Simulation summary

1. GaNbO4 (I-4, No. 82), -1% uniaxial strain parallel to [110]: DD-RSH-CAM calculated direct gap E_g,dir 9.430 eV
2. CdCu2S2Se2Si (Fmm2, No. 42), at 0.5 GPa: evGW0@r2SCAN calculated direct gap E_g,dir 1.436 eV
3. BiCu2LaO2Te2 (P4mm, No. 99), lattice fixed to that of LaYCu2O2Te2: DFT-r2SCAN calculated direct gap E_g,dir 0.445 eV
4. AlCuSTe (Cc, No. 9): GW (G0W0 from r2SCAN) calculated direct gap E_g,dir 2.190 eV
5. PbMgSnTe3 (Imm2): DFT-HSE06 calculated direct gap E_g,dir 1.224 eV
6. CsRbTe (P42/mmc): DFT-HSE06 calculated direct gap E_g,dir 2.554 eV
7. Pb4SeS2Te (Pmmm): SCAN calculated direct gap E_g,dir 0.345 eV
8. AlBGaInP4 (Pm, No. 6), -1.2% uniaxial strain parallel to [001]: DFT-PBEsol calculated direct gap E_g,dir 0.512 eV
9. mazorite (Ba3O8P2): r2SCAN+D3(BJ)-ATM calculated direct gap E_g,dir 6.003 eV
10. Al5P4As (I-4m2): DD-RSH-CAM calculated direct gap E_g,dir 2.532 eV
11. zinc-blende AlP, (110)-plane biaxial strain: +1%, cell clamped out of plane: DFT-PBEsol calculated direct gap E_g,dir 2.914 eV [measured: unstrained AlP (F-43m): smallest direct gap 3.62 eV]
12. ScSbO4 (P21/c): DSH calculated direct gap E_g,dir 5.312 eV
13. Ca2LaO6Ta (R-3, No. 148): M11 calculated direct gap E_g,dir 10.72 eV
14. Bi4GeMg2Si (I-4, No. 82), lattice fixed to that of Mg2SiGeSb4: B1WC calculated direct gap E_g,dir 0.147 eV
15. CdMg3O6Zn2 (P3m1, No. 156): DFT-HSE06 calculated direct gap E_g,dir 1.963 eV
16. SSe5Zr3 (P3m1, No. 156), lattice fixed to that of Sn3SSe5: DFT (LDA) calculated direct gap E_g,dir 0.829 eV
17. β-cristobalite-type GeO2 (I-42d), +2.4% uniaxial strain along [001]: DFT-HSE06 calculated direct gap E_g,dir 5.986 eV, E_strain 1.153 meV/atom, longitudinal stress in uniaxial tension (+) or compression (−) 0.988 GPa [measured: unstrained GeO2 (rutile, P42/mnm): band gap 4.68 eV (10 K, optical absorption)]
18. Mg2SSe (P-4m2, No. 115): MN15 calculated direct gap E_g,dir 5.034 eV
19. AlGa3N4 (R3m, No. 160), uniaxial [11-20] strain of +1.6%, laterally clamped: r2SCAN+rVV10 calculated direct gap E_g,dir 2.477 eV [measured: AlGa3N4 (alloy, P63mc): band gap 3.95 eV (film, 106 nm, 300 K, spectroscopic ellipsometry)]
20. BiKO6Sc2 (R3, No. 146), at 8 GPa: DFT-HSE06 calculated direct gap E_g,dir 2.997 eV
21. Al2La2Se3Te (Pm, No. 6): TPSSh calculated direct gap E_g,dir 1.015 eV
22. Ag3Te8Y3Zr (R-3m, No. 166): DFT-PBEsol (remark: doubtful: the gap is so narrow that the bands may be crossed or inverted) calculated direct gap E_g,dir 0.325 eV
23. Li2Na2P2Sr (R-3m, No. 166): M05-2X calculated direct gap E_g,dir 3.754 eV
24. Be2HgMgTe4 (P3m1, No. 156), lattice fixed to that of CdHgBe2Te4: evGW0@r2SCAN calculated direct gap E_g,dir 1.846 eV
25. AgCdO4P (I-4, No. 82): DFT-HSE06 calculated direct gap E_g,dir 3.595 eV
26. wurtzite BP: DD-r2SCANH calculated direct gap E_g,dir 3.571 eV [measured: BP (F-43m): smallest direct gap 4.25 eV (film, photo- and electroreflectance)]
27. stannite Cu2HgSiTe4 (I-42m), +1.6% uniaxial strain along [100]: PBE0+SOC calculated direct gap E_g,dir 1.200 eV, E_strain 0.974 meV/atom, longitudinal stress in uniaxial tension (+) or compression (−) 0.705 GPa
28. HfO6Sc2Sr (R3, No. 146): HISS calculated direct gap E_g,dir 7.320 eV, modulus of rigidity (Hill average) 78.49 GPa, VRH Young's modulus 202.9 GPa, elastic stiffness c11 306.5 GPa, elastic stiffness c12 139.8 GPa, elastic stiffness c13 93.77 GPa
29. AsClO (P4/nmm, No. 129), lattice fixed to that of SbOCl: BLYP+D3 calculated direct gap E_g,dir 1.026 eV
30. B2O6SnTi (R-3, No. 148), +1.6% biaxial strain parallel to (11-20): DFT-HSE06 calculated direct gap E_g,dir 3.374 eV
31. anatase O2Ti: DD-RSH-CAM calculated direct gap E_g,dir 5.041 eV [measured: smallest direct gap 3.98 eV (anatase, experiment quoted from earlier work)]
32. CdHg2S6Zn3 (Pmm2, No. 25): DFT-HSE06 calculated direct gap E_g,dir 1.849 eV